Calculated properties

r2SCAN+rVV10 run on K2Ag2Te3 (Cmcm) finished: C_abs/V of a small sphere in water (400–700 nm) = 5.3 μm²/μm³, C_abs/V of a small sphere in water (700–1350 nm) = 3.3 μm²/μm³
DFT (r2SCAN) run on Ca3PbF2 (Cmcm) finished: E_form = -2.48 eV atom⁻¹
DFT (r2SCAN) run on Cu4AuSb (F-43m) finished: optical dielectric constant (real part, 633 nm) = -16, imaginary part of the dielectric function at 633 nm = 17
r2SCAN+U run on BaMnTcO6 (P312) finished: electron density-of-states effective mass = 8.1 m0, effective density of states at the conduction band edge at 300 K = 5.8e+20 cm⁻³, splitting between the lowest CB and the next like-spin CB = 0.00 eV, effective mass (holes) = 42 m0, hole DOS mass m_dh = 28 m0, effective DOS N_v (T = 300 K) = 3.7e+21 cm⁻³
r2SCAN+rVV10 run on C10H15N9Zn (P-1) finished: mean net atomic charge of Zn from Bader analysis = 1.27 e, mean net atomic charge of C from Bader analysis = 0.30 e, mean net atomic charge of N from Bader analysis = -0.59 e, mean net atomic charge of H from Bader analysis = 0.07 e
DFT (r2SCAN) run on Sc5Co2Cu (I4/mcm) finished: net spin moment = 0.05 μB/atom
r2SCAN+U run on CaCrF4 (I4/mcm) finished: C11 = 126 GPa, C12 = 56.9 GPa, C13 = 59.2 GPa, C33 = 166 GPa, C44 = 40.5 GPa, C66 = 40.2 GPa
r2SCAN+rVV10 run on Sr2NiZn (R3m) finished: occupation n_3d per Ni atom = 9.2, centre of gravity of the occupied Ni 3d states with respect to the Fermi energy = -1.49 eV, occupation n_3d per Zn atom = 10, centre of gravity of the occupied Zn 3d states with respect to the Fermi energy = -7.36 eV
DFT (r2SCAN) run on YZnGa2 (Cmcm) finished: average volume per atom = 18.8 Å3/atom
r2SCAN+rVV10 run on BaAgZnSb2 (I-4m2) finished: C_abs/V of a small sphere in water (400–700 nm) = 11 μm²/μm³, C_abs/V of a small sphere in water (700–1350 nm) = 7.5 μm²/μm³
DFT (r2SCAN) run on Li2EuPb (Fm-3m) finished: Fermi-level DOS including spin-orbit effects = 0.18 per eV per atom
hybrid DFT (HSE06) run on K3Bi2MnSe6 (C2/m) finished: calculated band gap = 0.33 eV
DFT (r2SCAN) run on ScHf2Co4Si4 (Immm) finished: magnitude of the Hf quadrupole coupling constant = 734 MHz, highest ν_NQR(Hf) = 142 MHz, Co-site V_zz = -4.55 ×10²¹ V/m², (V_xx − V_yy)/V_zz at the Co site = 0.35, magnitude of the Co quadrupole coupling constant = 46.2 MHz, highest ν_NQR(Co) = 9.77 MHz
DFT (r2SCAN) run on α-Zn2V2O7 (C2/c) finished: K_0 = 62 GPa; vs measured: bulk modulus 58 GPa (powder, synchrotron XRD under pressure)
r2SCAN+U run on CaNiSnO(PO4)2 (Pnma) finished: effective mass of electrons along the crystallographic b axis = 0.48 m0, effective electron mass in the a direction = 0.64 m0, electron effective mass m_e* along the c direction = 0.70 m0
r2SCAN+rVV10 run on La4RhPTe2 (P2/m) finished: C_abs/V of a small sphere in water (400–700 nm) = 10 μm²/μm³, C_abs/V of a small sphere in water (700–1350 nm) = 6.4 μm²/μm³
DFT (r2SCAN) run on Lu6RuO12 (R-3) finished: logarithmic volume derivative of the magnetic moment = -3.17, bulk modulus of elasticity = 162 GPa
DFT (r2SCAN) run on Bi2Si2O7 (C2/m) finished: calculated lowest direct bandgap including spin-orbit interaction = 2.33 eV
r2SCAN+rVV10 run on Cs2CuCrSe4 (Fddd) finished: mean net atomic charge of Cs from Bader analysis = 0.80 e, mean net atomic charge of Cu from Bader analysis = 0.43 e, mean net atomic charge of Cr from Bader analysis = 1.16 e, mean net atomic charge of Se from Bader analysis = -0.80 e
r2SCAN+U run on MgFe2SbO6 (P1) finished: occupation n_3d per Fe atom = 5.9, normalized first moment of the occupied Fe 3d projected density of states about the VBM = -5.21 eV, occupation n_5s per Sb atom = 0.7, normalized first moment of the occupied Sb 5s projected density of states about the VBM = -9.80 eV, occupation n_5p per Sb atom = 1.0, normalized first moment of the occupied Sb 5p projected density of states about the VBM = -6.49 eV
r2SCAN+U run on Cs2NpF7 (C2/c) finished: Np local moment = 1.78 Bohr magnetons
DFT (r2SCAN) run on AcMn2H6 (P6/mmm) finished: modulus of the Mn atomic spin moment with SO coupling = 2.71 Bohr magnetons
DFT (r2SCAN) run on C16H23NO8 (P1) finished: r2SCAN gap without SOC = 2.71 eV
DFT (r2SCAN) run on HfZr2Ni4Ge4 (Immm) finished: shortest Ni–Ge bond length = 2.38 Å, shortest Hf–Ge bond length = 2.75 Å, shortest Zr–Ni bond length = 2.83 Å